According to DFT (PBEsol), tetragonal perovskite PbVO3 has a lattice parameter a of 3.751 angstrom, a length of lattice vector c of 4.741 angstrom, a ρ_calc of 7.621 g/cm3 and an average nearest-neighbor distance ⟨dNN⟩ of 1.929 angstrom. In experiments on PbVO3 (P4mm), a = 3.798, c = 4.662 Å (single crystal, single-crystal X-ray diffraction).

According to DFT (PBE), cubic Cs2PdAgF6 (space group Fm-3m, cubic) has a lattice parameter a of 8.991 angstrom, a ρ_calc of 5.429 g/cm3 and an average nearest-neighbor distance ⟨dNN⟩ of 2.348 angstrom.

At the DFT (PBEsol) level, tetragonal Pb3SnS4 (space group P4/mmm, tetragonal) ((110)-plane biaxial strain: +1.6%) shows a lattice parameter a of 4.170 angstrom, a length of lattice vector c of 11.95 angstrom, a ρ_calc of 6.944 g/cm3 and a perpendicular strain ε⊥ along the (110) normal of -0.326 %.

According to DFT (r2SCAN), monoclinic HfTi2VO8 (space group Pm, monoclinic) (+2.4% uniaxial strain parallel to [100]) has a lattice parameter a of 4.725 angstrom, a cell length b of 3.032 angstrom, a length of lattice vector c of 9.122 angstrom, a ρ_calc of 5.757 g/cm3, an average nearest-neighbor distance ⟨dNN⟩ of 1.919 angstrom and a d_max from O to its first coordination shell of 2.114 angstrom.

At the DFT (PBEsol) level, orthorhombic CdCoF4 (space group Cmmm, orthorhombic) shows a lattice parameter a of 6.919 angstrom, a cell length b of 6.935 angstrom, a length of lattice vector c of 3.318 angstrom, a ρ_calc of 5.160 g/cm3, an average nearest-neighbor distance ⟨dNN⟩ of 2.055 angstrom and a minimum first-shell distance around Co of 1.985 angstrom.

At the PBE+U level, Rb5Fe2VO6 (space group I-42d) shows a lattice parameter a of 8.858 angstrom and a length of lattice vector c of 15.04 angstrom.

According to DFT (PBEsol), hexagonal InGaO3 (space group P63/mmc) has a lattice parameter a of 3.327 angstrom, a length of lattice vector c of 12.04 angstrom, a ρ_calc of 6.688 g/cm3 and an average nearest-neighbor distance ⟨dNN⟩ of 1.990 angstrom. In the lab, it shows a = 3.31, c = 12.039 Å (database record of J. Inorg. Nucl. Chem. 30).

At the rev-vdW-DF2 level, monoclinic MnNiCl2I2 (space group Cm, monoclinic) (+1.6% uniaxial strain parallel to [001]) shows a lattice parameter a of 12.53 angstrom, a cell length b of 3.787 angstrom, a length of lattice vector c of 6.657 angstrom, a ρ_calc of 4.682 g/cm3, an average nearest-neighbor distance ⟨dNN⟩ of 2.572 angstrom and a minimum first-shell distance around Mn of 2.516 angstrom.